DFT results

indium metaphosphate (Cc), -0.5% biaxial strain in the (001) plane by PET-OMAD-S+D3(BJ) (machine-learned potential) => strain energy E_s 0.242 meV atom⁻¹, average in-plane stress (σ_xx + σ_yy)/2 (tensile > 0) -0.591 GPa
LuLiCs2Cl6 (R-3m) by DFT (PBE) => electron effective mass m* 1.21 m_e
delta-vanadium mononitride by DFT-LDA => density of states N(E) averaged over approximately E_F ± 0.2 eV 0.769 states/eV per atom, mean magnitude of the group velocity on the Fermi surface 4.645 10⁵ m/s, VRH shear modulus G 181.8 GPa, Hill-averaged Young's modulus 467.7 GPa, second-order elastic constant C11 745.6 GPa, second-order elastic constant C12 173.9 GPa; vs experiment: shear modulus = 142 GPa (NaCl type), Young's modulus = 357 GPa (NaCl type); VN (Fm-3m): C11 = 533 GPa (film, line-focus acoustic microscopy); VN (cubic, Fm-3m): C12 = 121 GPa (epitaxial single-crystal film on MgO(001), 1.2 um thick, SAW velocity directional variation)
GaCaGeH (P3m1) by WC => calculated energy band gap 0.4 eV
Ru2SrBaO6 (P4/mmm), -1.5% biaxial strain in the (001) plane by WC => density of states N(E) averaged over approximately E_F ± 0.2 eV 0.532 states/eV per atom
indium(I) oxide (Pn-3m) by revPBE => volume per atom 24 Å³ per atom
MoTaSe4, freestanding sheet, -1.5% uniaxial strain in its plane, at right angles to a shortest lattice vector by rev-vdW-DF2 => density of states N(E) averaged over approximately E_F ± 0.2 eV 0.611 states/eV per atom
In6PNAs4 (Pmm2), +2.4% biaxial strain in the (001) plane by GFN1-xTB (tight binding) => volume per atom 26 Å³ per atom
TiZrSr2O6 (Pmm2) by SevenNet-l3i5 (machine-learned potential) => volume per atom 14 Å³ per atom
NiNbSi (F-43m) by DFT (PBEsol) => heat of formation -0.4 eV/atom
Ni3Pt (P2/m), at 8 GPa by DFT (PBEsol) => magnetization M 0.5 μ_B/atom; vs experiment: Ni0.75Pt0.25 (alloy) at ambient pressure: saturation moment per atom = 0.44 μB
cubic RbPbI3 (Pm-3m) by DFT (PBE) => volume per atom 52 Å³ per atom